1. hexagonal Cr1 S1 (space group P6_3/mmc, #194): BEEF-vdW (remark: not the ground state) calculated E_gap 0.0 eV
2. tetragonal Ca1 Cd3 La2 (space group P4/mmm, #123): DFT-HSE06 calculated E_gap 0.0 eV
3. monoclinic Mo1 O4 Zn1 (space group P2_1/c, #14): DFT-r2SCAN (remark: without LO-TO splitting) highest optical phonon frequency at Γ 1008 cm-1; vs experimental value: Mo1 O4 Zn1 (P2/c): highest zone-centre phonon 878 cm⁻¹ (powder, FT-Raman)
4. orthorhombic Cd2 Mg2 O5 Zn1 (space group Imm2, #44): DFT-PBEsol v_L (polycrystal) 5.511 km/s, S-wave velocity of the polycrystalline material 2.444 km/s, θ_D^el 345.8 K
5. Pb3Hg2SSe4 (space group R3m): DFT-PBEsol directional harmonic mean hole mass ⟨1/m_h*⟩⁻¹ 0.629 m₀
6. hexagonal C1 Sb1 Zr2 (space group P6_3/mmc, #194): DFT-r2SCAN basal-plane ρ_e-ph at room temperature 24.95 μΩ-cm, c-axis resistivity due to electron-phonon scattering at room temperature 35.00 μΩ-cm, λ 0.588, mean free path l_e of conduction electrons at room temperature 5.021 nm
7. NiInSn (space group Ima2): DFT-r2SCAN formation energy from the elements -0.1 eV per atom
8. rhombohedral Be4 Hg1 S1 Te4 (space group R3m, #160): SOGGA (remark: doubtful: the gap is so narrow that the bands may be inverted) conduction-band effective mass 0.48 m₀
9. monoclinic C3 I1 N1 (space group P2_1/m, #11): r2SCAN+D3(BJ) lowest ω_opt(Γ) (< 0 if imaginary) 32.09 cm-1
10. tetragonal K1 Li1 Na1 Se4 V1 (space group I-4, #82): DFT-r2SCAN (remark: doubtful) low-frequency dielectric constant 10
11. hexagonal S1 Ti1 (space group P-6m2, #187): r2SCAN+D3(BJ)-ATM density of states within about 0.2 eV of the Fermi energy 0.160 states/eV per atom, mean carrier speed at the Fermi energy 2.424 10⁵ m/s
12. brookite TiO2: DFT-PBEsol atomic volume 11 Å^3/atom; vs experimental value: volume 10.72 Å³/atom (diffraction)
13. TiRuAs (space group P-62m): PET-OMat-S (machine-learned potential) K_0 187 GPa
14. HfZrMo2Si2 (space group I4mm): DFT-HSE06 (remark: without LO-TO splitting) highest optical phonon frequency at Γ 366 cm-1
15. tetragonal Ag2 Au1 In1 (space group P4/mmm, #123), fixed AuInSn2 cell: DFT-r2SCAN (remark: doubtful) mean carrier speed at the Fermi energy 8.702 10⁵ m/s
16. AgInSe2 (space group R-3m), -0.75% biaxial strain in the (11-20) plane: r2SCAN+D4 atomic volume 22 Å^3/atom; vs experimental value: unstrained AgInSe2 (I-42d): volume 27.00 Å³/atom (diffraction)